Computed values

MACE-MPA-0 (machine-learned potential) predicts that ZrMoN₂ [No. 164] has an isotropic shear modulus μ (Hill approximation) of 110.1 GPa, an isotropic Young's modulus in the Voigt–Reuss–Hill (VRH) scheme of 291.2 GPa, an elastic constant C11 of 376.3 GPa, an elastic constant C12 of 178.9 GPa, an elastic constant C13 of 224.6 GPa and an elastic constant C33 of 501.1 GPa.
DFT (PBE) predicts that 2H-Si₀.₅Ge₀.₅ has an isotropic shear modulus μ (Hill approximation) of 55.68 GPa, an isotropic Young's modulus in the Voigt–Reuss–Hill (VRH) scheme of 133.5 GPa, a ΔE (vs. Imm2 phase) of 16.96 meV atom⁻¹, a Hill-averaged Poisson ratio of 0.199 and a HV (empirical estimate) of 8.408 GPa.
DFT (PBE) predicts that HgTe [F-43m] has an isotropic shear modulus μ (Hill approximation) of 13.04 GPa, an isotropic Young's modulus in the Voigt–Reuss–Hill (VRH) scheme of 34.73 GPa, an elastic constant C11 of 44.35 GPa, an elastic constant C12 of 29.61 GPa, an elastic constant C44 of 19.09 GPa and a Hill-averaged Poisson ratio of 0.332. Measurements on HgTe (F-43m) find a shear modulus of 14.7 GPa, a Young's modulus of 39.4 GPa (290 K, Hill average from single-crystal stiffnesses), a C11 of 54.8 GPa (zincblende, 290 K), a C12 of 38.1 GPa (zincblende, 290 K), a C44 of 20.5 GPa (zincblende, 300 K) and a Poisson's ratio of 0.35 (290 K, Hill average from single-crystal stiffnesses).
PET-OMat-S (machine-learned potential) gives NbTi₃Si₄ [No. 47] an isotropic shear modulus μ (Hill approximation) of 54.84 GPa and an isotropic Young's modulus in the Voigt–Reuss–Hill (VRH) scheme of 145.3 GPa.
rev-vdW-DF2 gives WS₂ [No. 194] (fixed WSe₂ cell) an isotropic shear modulus μ (Hill approximation) of 25.06 GPa, an isotropic Young's modulus in the Voigt–Reuss–Hill (VRH) scheme of 57.17 GPa, an elastic constant C11 of 168.5 GPa, an elastic constant C12 of 36.60 GPa and an elastic constant C13 of -3.80 GPa. Experiment gives WS2 (P63/mmc) a Young's modulus of 302.4 GPa (monolayer).
DFT (PBEsol) gives ScInAl2N4 [P2/m] an isotropic shear modulus μ (Hill approximation) of 146.6 GPa and an isotropic Young's modulus in the Voigt–Reuss–Hill (VRH) scheme of 360.7 GPa.
GFN1-xTB (tight binding) gives InGaAlP₃ [No. 8] an isotropic shear modulus μ (Hill approximation) of 34.02 GPa, an isotropic Young's modulus in the Voigt–Reuss–Hill (VRH) scheme of 88.10 GPa, a Hill-averaged Poisson ratio of 0.295, a HV (empirical estimate) of 5.136 GPa, an isotropic aggregate VP of 5.660 km s⁻¹ and a transverse wave speed cT in a polycrystalline solid of 3.052 km s⁻¹.
GFN1-xTB (tight binding) predicts that B5N3As2 [Imm2] has an isotropic shear modulus μ (Hill approximation) of 194.2 GPa, an isotropic Young's modulus in the Voigt–Reuss–Hill (VRH) scheme of 459.6 GPa, a Hill-averaged Poisson ratio of 0.184, an isotropic aggregate VP of 10.27 km s⁻¹ and a transverse wave speed cT in a polycrystalline solid of 6.391 km s⁻¹.
EAM (force field) gives NiPd [P-6m2] an isotropic shear modulus μ (Hill approximation) of 45.72 GPa, an isotropic Young's modulus in the Voigt–Reuss–Hill (VRH) scheme of 124.7 GPa, an elastic constant C11 of 228.4 GPa, an elastic constant C12 of 136.7 GPa, an elastic constant C13 of 98.54 GPa and an elastic constant C33 of 245.5 GPa.
MACE-MPA-0 (machine-learned potential) gives Ni₃Cu₃Sn₂ [No. 38] an isotropic shear modulus μ (Hill approximation) of 49.15 GPa, an isotropic Young's modulus in the Voigt–Reuss–Hill (VRH) scheme of 131.0 GPa, a Hill-averaged Poisson ratio of 0.333, an isotropic aggregate VP of 4.620 km s⁻¹, a transverse wave speed cT in a polycrystalline solid of 2.312 km s⁻¹ and a θD from the mean sound velocity of 323.2 K.
PET-OMAD-S (machine-learned potential) gives W2MoSe9 [Cmmm] an isotropic shear modulus μ (Hill approximation) of 24.55 GPa, an isotropic Young's modulus in the Voigt–Reuss–Hill (VRH) scheme of 64.92 GPa, a Hill-averaged Poisson ratio of 0.322, an isotropic aggregate VP of 4.252 km s⁻¹, a transverse wave speed cT in a polycrystalline solid of 2.179 km s⁻¹ and a θD from the mean sound velocity of 230.3 K.
SevenNet-l3i5 (machine-learned potential) predicts that ordered InP₀.₂₅As₀.₇₅ [No. 65] has an isotropic shear modulus μ (Hill approximation) of 24.95 GPa and an isotropic Young's modulus in the Voigt–Reuss–Hill (VRH) scheme of 65.87 GPa.
GFN1-xTB (tight binding) predicts that GeSi7 [Pmm2] has an isotropic shear modulus μ (Hill approximation) of 44.93 GPa, an isotropic Young's modulus in the Voigt–Reuss–Hill (VRH) scheme of 114.1 GPa, a Hill-averaged Poisson ratio of 0.270, a HV (empirical estimate) of 6.785 GPa and an isotropic aggregate VP of 7.536 km s⁻¹.
MACE-MPA-0 (machine-learned potential) gives ordered Mg₀.₂₅Zn₀.₇₅O [No. 156] an isotropic shear modulus μ (Hill approximation) of 41.79 GPa, an isotropic Young's modulus in the Voigt–Reuss–Hill (VRH) scheme of 113.1 GPa, an elastic constant C11 of 192.4 GPa, an elastic constant C12 of 109.4 GPa, an elastic constant C13 of 91.51 GPa and an elastic constant C33 of 187.8 GPa.
PET-OMat-S (machine-learned potential) gives ScHf₂V [No. 25] an isotropic shear modulus μ (Hill approximation) of 21.12 GPa, an isotropic Young's modulus in the Voigt–Reuss–Hill (VRH) scheme of 58.12 GPa, a Hill-averaged Poisson ratio of 0.376, an isotropic aggregate VP of 3.413 km s⁻¹, a transverse wave speed cT in a polycrystalline solid of 1.522 km s⁻¹ and a θD from the mean sound velocity of 186.5 K.
SevenNet-0+D3(BJ) (machine-learned potential) gives LaYAlGaO₆ [No. 146] an isotropic shear modulus μ (Hill approximation) of 66.70 GPa, an isotropic Young's modulus in the Voigt–Reuss–Hill (VRH) scheme of 176.2 GPa, an elastic constant C11 of 303.8 GPa, an elastic constant C12 of 140.0 GPa, an elastic constant C13 of 87.51 GPa and an elastic constant C33 of 254.2 GPa.
r2SCAN meta-GGA predicts that wurtzite InP has an isotropic shear modulus μ (Hill approximation) of 34.44 GPa, an isotropic Young's modulus in the Voigt–Reuss–Hill (VRH) scheme of 88.48 GPa, an elastic constant C11 of 118.3 GPa, an elastic constant C12 of 49.38 GPa and an elastic constant C13 of 36.07 GPa. When InP (F-43m) is measured, the shear modulus is 34 GPa. When InP (zincblende, F-43m) is measured, the Young's modulus is 92 GPa (single crystal, 300 K, any direction within (111) plane, derived from measured elastic constants, ultrasound velocity).
WC gives zinc-blende ZrC an isotropic shear modulus μ (Hill approximation) of 36.71 GPa, an isotropic Young's modulus in the Voigt–Reuss–Hill (VRH) scheme of 102.2 GPa, an elastic constant C11 of 186.8 GPa, an elastic constant C12 of 144.2 GPa and an elastic constant C44 of 52.87 GPa. Measurements on ZrC (Fm-3m) find a shear modulus of 172 GPa (single crystal, 298 K). Measurements on ZrC (cubic, Fm-3m) find a Young's modulus of 390 GPa (300 to 700 K).
MACE-MPA-0 (machine-learned potential) predicts that TiAlN₂ [No. 123] has an isotropic shear modulus μ (Hill approximation) of 142.9 GPa, an isotropic Young's modulus in the Voigt–Reuss–Hill (VRH) scheme of 356.8 GPa, an elastic constant C11 of 458.4 GPa, an elastic constant C12 of 120.8 GPa, an elastic constant C13 of 155.2 GPa and an elastic constant C33 of 354.8 GPa. In experiments on Ti0.5Al0.5N (alloy), the Young's modulus is 450 GPa (film, sputtered coating, approximate value, residual stress -1.5 GPa).
MACE-MPA-0 (machine-learned potential) gives ordered Ge₀.₅Si₀.₅O₂ [No. 20] an isotropic shear modulus μ (Hill approximation) of 31.10 GPa and an isotropic Young's modulus in the Voigt–Reuss–Hill (VRH) scheme of 57.71 GPa.
Stillinger-Weber (force field) predicts that Cd₂ZnSe₃ [No. 156] has an isotropic shear modulus μ (Hill approximation) of 30.11 GPa, an isotropic Young's modulus in the Voigt–Reuss–Hill (VRH) scheme of 77.00 GPa, an elastic constant C11 of 107.9 GPa, an elastic constant C12 of 39.79 GPa, an elastic constant C13 of 32.85 GPa and an elastic constant C33 of 96.34 GPa.
MACE-MPA-0 (machine-learned potential) gives ordered PbS₀.₅Se₀.₅ [No. 166] an isotropic shear modulus μ (Hill approximation) of 22.63 GPa, an isotropic Young's modulus in the Voigt–Reuss–Hill (VRH) scheme of 58.37 GPa, an elastic constant C11 of 74.74 GPa, an elastic constant C12 of 27.25 GPa, an elastic constant C13 of 36.71 GPa and an elastic constant C33 of 65.69 GPa.
MACE-MPA-0 (machine-learned potential) predicts that CdSn₂O₅ [No. 63] has an isotropic shear modulus μ (Hill approximation) of 35.11 GPa, an isotropic Young's modulus in the Voigt–Reuss–Hill (VRH) scheme of 96.64 GPa, a Hill-averaged Poisson ratio of 0.376, an isotropic aggregate VP of 5.384 km s⁻¹, a transverse wave speed cT in a polycrystalline solid of 2.400 km s⁻¹ and a θD from the mean sound velocity of 329.6 K.
PET-OMat-S (machine-learned potential) gives MnCdTe₂ [No. 164] an isotropic shear modulus μ (Hill approximation) of 10.29 GPa, an isotropic Young's modulus in the Voigt–Reuss–Hill (VRH) scheme of 28.78 GPa, an elastic constant C11 of 64.91 GPa, an elastic constant C12 of 38.39 GPa, an elastic constant C13 of 37.83 GPa and an elastic constant C33 of 69.09 GPa.
DFT (PBEsol) predicts that Sn2GeSi7 [Imm2] has an isotropic shear modulus μ (Hill approximation) of 45.85 GPa, an isotropic Young's modulus in the Voigt–Reuss–Hill (VRH) scheme of 114.7 GPa, a Hill-averaged Poisson ratio of 0.251, a HV (empirical estimate) of 6.923 GPa, an isotropic aggregate VP of 6.111 km s⁻¹ and a transverse wave speed cT in a polycrystalline solid of 3.526 km s⁻¹.
SevenNet-l3i5 (machine-learned potential) gives HfZr₂TaMo₂ [No. 44] an isotropic shear modulus μ (Hill approximation) of 37.00 GPa and an isotropic Young's modulus in the Voigt–Reuss–Hill (VRH) scheme of 103.3 GPa.
PET-OMat-S (machine-learned potential) predicts that VNbSi₂ [No. 166] has an isotropic shear modulus μ (Hill approximation) of 48.67 GPa, an isotropic Young's modulus in the Voigt–Reuss–Hill (VRH) scheme of 131.9 GPa, an elastic constant C11 of 226.1 GPa, an elastic constant C12 of 114.4 GPa, an elastic constant C13 of 127.6 GPa and an elastic constant C33 of 183.2 GPa.
GFN1-xTB (tight binding) gives ordered AlP₀.₄As₀.₆ [No. 160] an isotropic shear modulus μ (Hill approximation) of 31.59 GPa, an isotropic Young's modulus in the Voigt–Reuss–Hill (VRH) scheme of 82.10 GPa, an elastic constant C11 of 118.4 GPa, an elastic constant C12 of 47.09 GPa, an elastic constant C13 of 39.07 GPa and an elastic constant C33 of 126.6 GPa.
MACE-MPA-0 (machine-learned potential) predicts that wurtzite SiC has an isotropic shear modulus μ (Hill approximation) of 161.7 GPa, an isotropic Young's modulus in the Voigt–Reuss–Hill (VRH) scheme of 388.8 GPa, an elastic constant C11 of 456.1 GPa, an elastic constant C12 of 132.8 GPa, an elastic constant C13 of 52.53 GPa and an elastic constant C33 of 572.7 GPa. Experimentally, SiC (phase not stated) has a shear modulus of 165 GPa and a Young's modulus of 480 GPa (fibre).
PET-OMat-S (machine-learned potential) gives NiSbTe₄ [No. 10] an isotropic shear modulus μ (Hill approximation) of 13.95 GPa and an isotropic Young's modulus in the Voigt–Reuss–Hill (VRH) scheme of 37.38 GPa.
PBE+U predicts that TiSiO₄ [No. 216] (initial structure: F-43m) has an isotropic shear modulus μ (Hill approximation) of 24.21 GPa, an isotropic Young's modulus in the Voigt–Reuss–Hill (VRH) scheme of 67.53 GPa, an elastic constant C11 of 127.5 GPa, an elastic constant C12 of 96.35 GPa and an elastic constant C44 of 32.53 GPa.
DFT (PBEsol) predicts that CsCl-type CsBr [Pm-3m] has an isotropic shear modulus μ (Hill approximation) of 9.51 GPa, an isotropic Young's modulus in the Voigt–Reuss–Hill (VRH) scheme of 23.78 GPa, an elastic constant C11 of 31.24 GPa, an elastic constant C12 of 8.19 GPa and an elastic constant C44 of 8.36 GPa. In experiments on it, the shear modulus is 8.81 GPa (CsCl structure, 300 K, Hill average of single-crystal constants, ultrasonic pulse), the Young's modulus is 22.2 GPa (polycrystal, 300 K, Hill average computed from single-crystal elastic constants), the C11 is 31 GPa (cesium chloride, single crystal), the C12 is 8.4 GPa (single crystal, 293 K, ultrasonic) and the C44 is 7.5 GPa (CsCl type, single crystal, 298 K).